Computed values

NiPt [Pm-3m] by vdW-DF-cx (remark: doubtful: it includes the strain energy of another functional's geometry) => enthalpy of formation -0.01 eV/atom; vs experiment: NiPt (P4/mmm): formation enthalpy = -19 kJ/mol, or -0.096 eV/atom (298 K, calorimetry)